GGA-PBEsol run on CdHgC₄N₄Se₂S₂ (space group C2, monoclinic) finished: B0 = 5 GPa
HSE run on LaRu₂Sb₂ (lanthanum ruthenium antimonide) (space group I4/mmm, tetragonal) finished: B0 = 125 GPa
GGA-PBEsol run on La2PtNiB2N2 (space group P-4m2) finished: B0 = 175 GPa
GGA-PBEsol run on Zn-Rh-Ga compound Zn₃RhGa₂ (space group Immm, orthorhombic) finished: B0 = 96 GPa
GGA-PBEsol run on ScHfP₂ (scandium hafnium phosphide) (space group I4₁/amd, tetragonal) finished: B0 = 130 GPa
rev-vdW-DF2 run on Mg₂In₂S₃Te₂ (space group P3̄m1, trigonal) finished: B0 = 32 GPa
GGA-PBEsol run on rock-salt YS (space group Fm3̄m, cubic) finished: B0 = 105 GPa [measured: bulk modulus 96.9 GPa (single crystal, sound velocity at 30 MHz)]
GGA-PBEsol run on Mg-Ni-Al compound MgNi₂Al (space group P4/mmm, tetragonal) finished: B0 = 134 GPa
GGA-PBEsol run on BaCuZn2 (space group R-3m) finished: B0 = 48 GPa
PET-OMat-S (machine-learned potential) run on MgScCo2Ni2 (space group Imm2) finished: B0 = 128 GPa
GGA-PBEsol run on MoRuIrO₆ (molybdenum ruthenium iridium oxide) (space group P3m1, trigonal) finished: B0 = 305 GPa
rVV10 run on La₅YCl₆ (lanthanum yttrium chloride) (space group Cm, monoclinic) finished: B0 = 23 GPa
HISS run on BaAg3Ge (space group I4mm) finished: B0 = 53 GPa
GGA-PBEsol run on YInO₂S (space group P4mm, tetragonal) finished: B0 = 96 GPa
EAM (force field) run on Ta-Mo compound TaMo₇ (space group Im3̄m, cubic) finished: B0 = 258 GPa
r²SCAN run on Ta-Ni compound TaNi₃ (space group Fmmm, orthorhombic) finished: B0 = 242 GPa
PET-OMat-S (machine-learned potential) run on InAlGaP₂Sb (space group Cm, monoclinic) finished: B0 = 56 GPa
GGA-PBEsol run on Fe-Zn compound FeZn₂ (space group Cmcm, orthorhombic) finished: B0 = 128 GPa
HISS run on Fe₄ZrSi₃ (iron zirconium silicide) (space group P4/mmm, tetragonal) finished: B0 = 272 GPa
GGA-PBEsol run on SrSc₂Te₄ (strontium scandium telluride) (space group P2/m, monoclinic) finished: B0 = 35 GPa
HSE run on CdPbSe₂ (cadmium lead selenide) (space group P4/mmm, tetragonal) finished: B0 = 56 GPa
PET-OMat-S (machine-learned potential) run on LuCu₂GaS₄ (lutetium copper gallium sulfide) (space group I4̄, tetragonal) finished: B0 = 72 GPa
GGA-PBEsol run on FrCsAgTlCl₆ (space group F4̄3m, cubic) finished: B0 = 33 GPa
PET-OMAD-S (machine-learned potential) run on Pd-Au-Sn compound Pd₂Au₂Sn (space group I4/mmm, tetragonal) finished: B0 = 154 GPa